## Al2B3N3P2 in Cm, monoclinic, at 5 GPa
PET-OMat-S (machine-learned potential) results
volume per atom: 9.9 Å³ per atom

## ordered Cd0.5Zn0.5S0.75Se0.25 in P3m1, trigonal, +1.2% uniaxial strain along [1-100]
DFT-PBEsol results
volume per atom: 22.8 Å³ per atom

## ordered Hf0.25Zr0.75Si in Pmmm, orthorhombic
DFT-PBEsol results
volume per atom: 17.4 Å³ per atom

## B2 CoFe, -2.4% biaxial strain in the (001) plane
MEAM (force field) results
volume per atom: 11.6 Å³ per atom
lab value: unstrained CoFe (Pm-3m): volume = 11.66 Å³/atom (diffraction)

## L10 FePt in P4/mmm, at 10 GPa
EAM (force field) results
volume per atom: 12.3 Å³ per atom
lab value: FePt (P4/mmm) at ambient pressure: volume = 13.80 Å³/atom (diffraction)

## 2H-SiC in P63mc, hexagonal, -0.75% biaxial strain in the (0001) plane
PET-OMat-S (machine-learned potential) results
volume per atom: 10.4 Å³ per atom
lab value: unstrained SiC (P63mc): volume = 10.34 Å³/atom (diffraction)

## antimonselite (Sb2Se3)
r²SCAN+D3(BJ) results
volume per atom: 27.6 Å³ per atom
lab value: volume = 26.92 Å³/atom (diffraction)

## NbSi4C5 in R3m, rhombohedral
PET-MAD-S 1.6 (machine-learned potential) results
volume per atom: 11.1 Å³ per atom

## ordered Ge0.5Si2.5N4 in R-3m, rhombohedral
GFN1-xTB (tight binding) results
volume per atom: 9.2 Å³ per atom

## Ir, at 3 GPa
revTPSS results
volume per atom: 14.0 Å³ per atom
lab value: Ir (Fm-3m) at ambient pressure: volume = 14.15 Å³/atom (diffraction)

## HfCoPdSi2 in I-4m2, tetragonal
DFT-PBEsol results
volume per atom: 14.2 Å³ per atom

## BiVSe4 in P2/m, monoclinic
PBE+D3(BJ) results
volume per atom: 23.1 Å³ per atom

## Mo
DFT-PBEsol results
volume per atom: 15.4 Å³ per atom
lab value: volume = 15.57 Å³/atom (diffraction)

## Pb3HfZrTiO9 in P3m1, -1% biaxial strain in the (0001) plane
revPBE results
volume per atom: 14.2 Å³ per atom

## Sr2ZrSnO6 in P4/mmm, tetragonal
rigid-ion Morse (force field) results
volume per atom: 14.0 Å³ per atom

## cubic CdSe in F-43m, cubic, +1.5% uniaxial strain along [001]
vdW-DF-C09 results
volume per atom: 28.6 Å³ per atom
lab value: unstrained CdSe (P63mc): volume = 28.05 Å³/atom (diffraction)